Calculated properties

Ir<sub>8</sub>Fe (I4/mmm); r2SCAN meta-GGA; formation energy: -0.03 eV atom⁻¹
Cd<sub>8</sub>K<sub>16</sub>OTe<sub>15</sub> (P-1); r²SCAN+rVV10; formation energy: -1.04 eV atom⁻¹
In<sub>4</sub>KAs<sub>3</sub>Se<sub>2</sub> (P-4m2); r²SCAN+rVV10; formation energy: -0.63 eV atom⁻¹
BiRh<sub>2</sub>Sb (P2<sub>1</sub>/m); r²SCAN+D4; formation energy: -0.37 eV atom⁻¹
Ir3Be2Al (P-3m1); r2SCAN meta-GGA; formation energy: -0.73 eV atom⁻¹
In<sub>4</sub>Rb<sub>3</sub>I<sub>7</sub> (R3); HSE06 hybrid DFT; formation energy: -0.99 eV atom⁻¹
L12 FePd3 (Pm-3m); r2SCAN meta-GGA; formation energy: -0.15 eV atom⁻¹ [expt.: formation enthalpy -63.99 kJ/mol, or -0.1658 eV/atom (high-temperature direct synthesis calorimetry)]
SnMg<sub>4</sub>As<sub>4</sub> (P-43m); r²SCAN+rVV10; formation energy: -0.42 eV atom⁻¹
In<sub>15</sub>GeIrSi<sub>7</sub>O<sub>40</sub> (P1); r²SCANh; formation energy: -2.14 eV atom⁻¹
Co<sub>2</sub>Mg<sub>3</sub>F<sub>12</sub> (P-42<sub>1</sub>m); r2SCAN meta-GGA; formation energy: -3.03 eV atom⁻¹
HfVO5 (P2/c); r²SCAN+U; formation energy: -2.63 eV atom⁻¹
Zr<sub>4</sub>HfSc<sub>7</sub>Ca<sub>4</sub>AsS<sub>23</sub> (P1); r²SCAN+rVV10; formation energy: -2.08 eV atom⁻¹
V<sub>7</sub>Ba<sub>8</sub>O<sub>22</sub> (C2/m); r²SCAN+U; formation energy: -2.96 eV atom⁻¹
Ni<sub>2</sub>CuKO<sub>6</sub> (Cmcm); r2SCAN meta-GGA; formation energy: -1.07 eV atom⁻¹
Ti7Ga4B8 (P-6m2); r2SCAN meta-GGA; formation energy: -0.85 eV atom⁻¹
HfYF<sub>7</sub> (P2<sub>1</sub>); r2SCAN meta-GGA; formation energy: -4.27 eV atom⁻¹